According to DFT-PBE, Na5ClBr4 (space group I4/mmm) has a volume of 27 Å³/atom. According to DFT-r2SCAN, NiPt3GeSi3 (space group Pm, no. 6) has a volume of 15 Å³/atom. According to PET-OMAD-S (machine-learned potential), TlTiPSe5 (space group C2/m, no. 12) has a volume of 26 Å³/atom. In experiments on RbHgF3 (Pm-3m), the volume is 17.86 Å³/atom (diffraction). At the RPBE level, RbHgF3 (space group Pm-3m) shows a volume of 20 Å³/atom. According to DFT-r2SCAN, KTl2Bi3S6 (space group C2/m, no. 12) has a volume of 27 Å³/atom. According to DFT-PBEsol, NbS2 (space group P42/mnm) has a volume of 20 Å³/atom. In experiments on LaGaO3 (R-3c), the volume is 11.91 Å³/atom (diffraction). At the DFT-PBE level, rhombohedral lanthanum gallate (space group R-3c, no. 167) shows a volume of 12 Å³/atom. According to MACE-MPA-0 (machine-learned potential), Ta2NbWCo12 (space group I4/mmm, no. 139) has a volume of 12 Å³/atom. At the rigid-ion Morse (force field) level, high-temperature barium metasilicate shows a volume of 16 Å³/atom. At the DFT (LDA) level, Cs3RbO2 (space group R-3m) shows a volume of 30 Å³/atom. At the DFT-PBEsol level, Al2In2P2AsSb (space group Pm, no. 6) shows a volume of 26 Å³/atom. According to GFN1-xTB (tight binding), CuAu-ordered In0.5Ga0.5P (space group P-4m2, no. 115) has a volume of 24 Å³/atom.